DFT results

crystal & space group & system & theory & mean atomic volume [Å³/atom] & measured \\
\hline
GeSi$_2$ & Imm2 & at 2 GPa & AM05 & 20.5 & - \\
SrZrNi2Sb2 & R3m & - & GGA-PBE & 22.5 & - \\
CuPt-ordered Ga2AsSb & R3m & - & GGA-PBE & 27.4 & - \\
WMoTe4 & P-6m2 & - & rev-vdW-DF2 & 25.4 & - \\
BaSrTi2O6 & P4/mmm & -1.5% biaxial strain in the (001) plane & PET-OMat-S (machine-learned potential) & 12.4 & - \\
CrCuK$_4$S$_4$ & I222 & +1% biaxial strain in the (001) plane & PET-OMat-S (machine-learned potential) & 26.7 & - \\
Al$_2$CoTa$_3$C & Fd$\bar{3}$m & - & GGA-PBE & 14.0 & - \\
BaCaTi$_2$O$_6$ & P4/mmm, no. 123 & at p = 8 GPa & GGA-PBE & 11.8 & - \\
Ga$_2$CdS$_4$ & Fd$\bar{3}$m & - & optB88-vdW & 21.0 & Ga2CdS4 (I-4): volume = 22.37 Å³/atom (diffraction) \\
Er6Fe16Ge7 & Fm-3m & - & GGA-PBE & 14.8 & - \\
HfCs$_2$Br$_3$I$_3$ & R3m & - & SevenNet-l3i5 (machine-learned potential) & 43.8 & - \\
ordered GaAs$_{0.75}$Sb$_{0.25}$ & Amm2 & - & PET-OMat-S (machine-learned potential) & 25.4 & - \\
HfZr3Ti2N6 & P-3m1 & +1% uniaxial strain along [11-20] & SevenNet-l3i5 (machine-learned potential) & 11.3 & - \\
SnZnO$_2$ & Imma & - & rev-vdW-DF2 & 17.3 & - \\
AlHf$_4$N$_3$ & P6$_3$/mmc & +0.5% biaxial strain in the (0001) plane & GGA-PBE & 13.8 & - \\
ordered W$_{0.2}$Mo$_{0.8}$ & Fmmm & +2% biaxial strain in the (001) plane & GGA-PBE & 16.2 & - \\